| crystal | space group | system | functional | V/N [A^3/atom] | lab value |
|---|---|---|---|---|---|
| MgGeO3 | No. 11 | at 4 GPa | r2SCAN+D3(BJ) | 11.2 | MgGeO3 (C2/c) at ambient pressure: volume = 10.88 Å³/atom (293 K, diffraction) |